DFT results

Q: What does r2SCAN+DMFT at 600 K with no U on the anions and a fixed double counting give for AcVO3 [I4/mcm] (double counting: fixed, bands: r2scan, kelvin: 600, wavelength: 5000) (remark: as a metal, which may be false)?
A: The paramagnet's gap in DMFT's optics is 0.0 eV, the reflectance at 5000 nm by DMFT is 82 %, the absorption coefficient at 5000 nm by DMFT is 20.3 per μm, the weight of the conductivity under 0.5 eV by DMFT, as a share of the bands' is 35 %, the solar absorptance of a metal's flat surface by DMFT is 79 % and the daylight transmittance of a metal's 10 nm film by DMFT is 89 %.

Task: estimate the DFT-r2SCAN result for Zr4Al2C5 [P-3m1].
Answer: energy of formation -0.75 eV per atom

Q: What does DFT-r2SCAN give for Sc2MgB6 [R-3m]?
A: The density is 3.33 g/cm³, the energy above competing phases is 25 meV/atom, the cohesive energy is 5.86 eV/atom and the states at Fermi level is 0.22 per eV per atom.

Q: What does r2SCAN+rVV10 give for Li3Ti4NiPt3In3Sn [Cm]?
A: The net moment is 0.00 μB per atom.

Q: What does r2SCAN+rVV10 give for fluorite-type CuAl2 [Fm-3m]?
A: The bulk modulus is 110 GPa.
Experimentally, CuAl2 (I4/mcm) has a bulk modulus of 113.4 GPa (4.2 K, ultrasonic pulse-echo).

Task: estimate the DFT-r2SCAN result for a (20-25)-oriented Ca2Pd3Zn surface [R-3m].
Answer: work function 3.14 eV

Task: estimate the DFT-r2SCAN result for CaAg2Si2 [Pmma].
Answer: net moment 0.00 μB per atom

Task: estimate the DFT-r2SCAN result for Ta5Re4Ni [P4/m].
Answer: density 17.86 g/cm³, energy above competing phases 74 meV/atom, cohesive energy 7.76 eV/atom and states at Fermi level 0.29 per eV per atom

Task: estimate the DFT-r2SCAN result for Rb3Cu2ZnF9 [Cmcm].
Answer: net moment 0.00 μB per atom

Q: What does DFT-r2SCAN give for Sc2O3 [R-3c]?
A: The density is 3.93 g/cm³, the energy above competing phases is 38 meV/atom and the cohesive energy is 7.12 eV/atom.
As measured, Sc2O3 (Ia-3) has a cohesive energy of 7.03 eV per atom (with the zero-point motion left in, extrapolated to 0 K, from enthalpies of formation and atomisation). As measured, Sc2O3 (body-centred cubic, Ia-3) has a density of 3.864 g/cm³.

Task: estimate the an independent-particle absorption spectrum (r2SCAN, shifted to HSE06's gap) result for LaSb3Te7Se2 [C2221].
Answer: long-wave birefringence by independent particles 0.393, spread of the onset of absorption between polarisations 0.03 eV, long-wave refractive index by independent particles 4.10, electronic permittivity by independent particles 16.79, limiting solar efficiency of a film 50 nm thick 27.1 % and calculated height of the onset of absorption above the band gap 0.12 eV

Q: What does DFT-HSE06 give for InAl3S6 [R3]?
A: The calculated least direct gap is 3.39 eV, the calculated band gap with spin-orbit coupling is 3.14 eV, the density is 3.53 g/cm³ and the energy above competing phases is 62 meV/atom.

Task: estimate the HSE06 with independent particles result for CsSi8H [P21/m].
Answer: electronic permittivity by independent particles on HSE06's bands 9.28 and absorption coefficient at 193 nm on HSE06's bands 168.17 per μm

Q: What does r2SCAN+rVV10 give for PrAgO2 [R-3m] (remark: 4f levels left out)?
A: The calculated band gap is 3.04 eV.

Q: What does r2SCAN+rVV10 give for NaMgPdAgBiSb [R3m]?
A: The width of the clear window above the lowest plasmon is 0.00 eV, the width of the hyperbolic range of photon energy is 0.00 eV, the chroma C* is 43, the lightness L* is 54, the redness a* is 42 and the yellowness b* is -4.

Q: What does DFT-r2SCAN give for a (11-21)-oriented W2ReC3 surface [P-62c]?
A: The surface energy is 3.75 J/m².

Task: estimate the DFT-r2SCAN result for GaAlF6 [C2/m].
Answer: calculated band gap 7.29 eV

Q: What does Boltzmann equation in r2SCAN+U give for Cs2Ni2(SeO4)3 [P213] (temperature: 300)?
A: The mean width of the phonons, as a share of their frequency, in r2SCAN+U at 300 K is 4.2 % and the share of the lattice thermal conductivity that is tunnelling between modes in r2SCAN+U at 300 K is 36 %.

Task: estimate the DD-r2SCANH with spin-orbit coupling result for KBaHfNbO6 [F-43m].
Answer: excess of the least direct gap over the band gap by DD-r2SCANH 0.00 eV

Task: estimate the r2SCAN, from the optical spectrum result for LuSe2 [P4/nmm].
Answer: plasma energy of the free electrons 5.68 eV

Q: What does DFT-r2SCAN give for Y2Sc4Si6O21 [C2]?
A: The shear modulus is 71 GPa and the Young's modulus is 185 GPa.

Task: estimate the DFT-HSE06 result for Cs3SrSiS4Br [P21/c].
Answer: calculated band gap 3.99 eV

Q: What does DFT-HSE06 give for CaPt2SnO6 [P2/m]?
A: The net moment is 0.00 μB per atom.

Q: What does an index that was given by hand give for Ba4Zn3Ga5 [P-6m2] (gap: HSE06) (remark: with an index that was given by hand)?
A: The mask's difference in best focus between two pitches is 6.3 nm, the thickness for an optical density of 3 at 193 nm is 59 nm, the contrast of the mask's dense lines is 96.6 %, the film's refractive index n at 193 nm is 1.80 and the film's extinction coefficient k at 193 nm is 1.80.

Task: estimate the r2SCAN with the gap of HSE06, with independent particles result for Zr2NiOsSb2 [P-4m2].
Answer: film's extinction coefficient k at 365 nm 2.95 and film's refractive index n at 365 nm 3.96

Q: What does DFT-PBEsol give for FeB2 [Pmmn]?
A: The bulk modulus is 295 GPa.

Q: What does HSE06+D3 give for CuCdAuSiTe4 [I-4]?
A: The calculated least direct gap is 1.08 eV and the density is 6.76 g/cm³.

Q: What does DFT-r2SCAN give for a (01-12)-oriented Sc4Zr2Tc3Al3 surface [P-3m1]?
A: The work function is 3.67 eV.

Task: estimate the r2SCAN+rVV10 result for a (110)-oriented anti-Th3P4-type Pr4As3 surface.
Answer: surface energy 1.19 J/m²

Q: What does DFT-PBEsol give for a (105)-oriented YCo2Si2 surface [I4/mmm] (nonmagnetic calculation)?
A: The surface energy is 2.11 J/m².

Task: estimate the phonons alone in r2SCAN, at 300 K result for Li4Ag3Se [Cmcm] (spin-orbit: if heavy).
Answer: phonon-limited resistivity at 300 K in r2SCAN, with any correction for spin-orbit coupling 13.66 μΩ cm and mean free path of electrons at 300 K in r2SCAN, with any correction for spin-orbit coupling 18.4 nm

Task: estimate the r2SCAN+rVV10 result for BaLa2WO7 [P21/c].
Answer: energy of formation -3.34 eV per atom